DFT results

compound & symmetry & system & method & remark & result & experiment \\
\hline
Mg5S4Te & I-4m2, #119 & -1% biaxial strain parallel to (001) & GGA-PBEsol & - & computed smallest direct gap 1.827 eV & - \\
RuNO2F6 & Cmmm, #65 & at 6 gigapascals & r2SCAN+rVV10 & - & volume 10.8 Å³ per atom & - \\
AlAgTa & Imma, #74 & - & HSE & - & formation energy 0.00 eV per atom & - \\
NiFe2 & Cmmm, #65 & - & vdW-DF2 & - & density of states within about 0.2 eV of the Fermi level 1.067 states/eV per atom; spin polarisation near the Fermi level -51.91 %; largest spin moment on one atom 2.560 μB & - \\
HfIn2MgO6 & R3, #146 & -4.5% [11-20] uniaxial strain, lateral dimensions fixed & GGA-PBEsol & - & lowest optical phonon at the zone centre (negative if imaginary) 122.9 cm⁻¹ & - \\
Cu3AuCa2 & Cm, #8 & same cell size and shape as Ca2AuZn3 & r²SCAN & - & mean distance to the nearest neighbour 2.746 Å; mean distance from the Cu site to its first shell of neighbours 2.826 Å & - \\
Ga7As3Sb4 & R3m, #160 & - & r²SCAN & - & density 5.429 g/cm³; mean distance to the nearest neighbour 2.538 Å; lattice constant a 4.203 Å; lattice constant c 71.95 Å; mean distance from the Ga site to its 4 nearest neighbours 2.574 Å & - \\
BN (boron nitride) & Fmm2, #42 & +2% biaxial strain parallel to (010) & HSE06+BSE & - & binding energy of the lowest direct exciton 0.713 eV; energy of the lowest bright exciton 4.920 eV; refractive index at 589 nm with excitons 2.231 & unstrained BN (hexagonal, P63/mmc): exciton binding energy = 130 meV, or 0.13 eV; unstrained BN (phase not stated): refractive index = 2.117 (at 589 nm, 4-coordinate polymorph) \\
AuGeAs2 & C2/m & +0.75% biaxial strain in the (010) plane & r²SCAN & - & lowest optical phonon at the zone centre (negative if imaginary) 37.08 cm⁻¹ & - \\
AuPd3 & Cmmm, #65 & - & CHGNet 0.3.0 (machine-learned potential) & - & volume 16.0 Å³ per atom & - \\
ScTaO4 (scandium tantalate) & C2/m, #12 & - & GGA-PBEsol & without LO-TO splitting & highest zone-center phonon 860 cm⁻¹ & - \\
Ti3VC3N & Amm2 & - & HSE & doubtful: it includes the strain energy of another functional's geometry & formation energy -1.13 eV per atom & - \\
chalcopyrite silver indium selenide & I-42d, #122 & +1.5% biaxial strain parallel to (110) & AM05 & - & volume 28.0 Å³ per atom & unstrained AgInSe2 (I-42d): volume = 27.27 Å³/atom (diffraction) \\
Tl2Li3Br5 & C2/m, #12 & -0.5% biaxial strain parallel to (001) & optB88-vdW & - & energy relative to the unstrained cell 0.166 meV/atom; mean in-plane stress, positive in tension -0.194 GPa & - \\
SrPb2O2I2 & C2/m & +2% biaxial strain in the (001) plane & HSE & - & computed smallest direct gap 3.433 eV & - \\
Rh2TaMg & I4/mmm, #139 & - & GGA-PBEsol & - & lowest optical phonon at the zone centre (negative if imaginary) 131.8 cm⁻¹; resistivity from phonons at 300 K (in the basal plane) 53.29 μΩ cm; resistivity from phonons at 300 K (along c) 7.941 μΩ cm; electron-phonon coupling constant λ 0.266; electrons' mean free path at 300 K 10.36 nm & - \\
AgSnF3 & P1 & - & GGA-PBEsol & - & electron effective mass 0.41 electron masses & - \\
Ga3V2Ti & Cmmm, #65 & - & PET-OMAD-S (machine-learned potential) & without LO-TO splitting & highest zone-center phonon 306 cm⁻¹ & - \\
Sr2SeTe & R-3m & - & GGA-PBEsol & without LO-TO splitting & highest zone-center phonon 157 cm⁻¹ & - \\
B3N2P & Imm2 & +2.4% biaxial strain in the (100) plane & GW (G0W0@HSE06) & - & computed smallest direct gap 1.706 eV & - \\
TiSnO3 & P2_1/m, #11 & -1.2% biaxial strain parallel to (010) & r2SCAN+rVV10 & - & lattice constant a 6.077 Å; lattice constant b 3.679 Å; lattice constant c 6.620 Å; density 5.169 g/cm³; mean distance to the nearest neighbour 1.887 Å; shortest distance from Sn to its first shell of neighbours 2.100 Å & - \\
Ir2AgAuSn8 & I4/mmm & +6.75% shear strain between [001] and [100] & r²SCAN & - & density of states within about 0.4 eV of the Fermi level 0.397 states/eV per atom; energy relative to the unstrained cell 7.815 meV/atom; shear stress 1.511 GPa & - \\
AlCuNi2 & P4/mmm, #123 & - & GGA-PBEsol & - & bulk modulus 189 GPa & - \\
Zr2CSb & P6_3/mmc, #194 & - & MACE-MPA-0 (machine-learned potential) & - & bulk modulus 157 GPa & - \\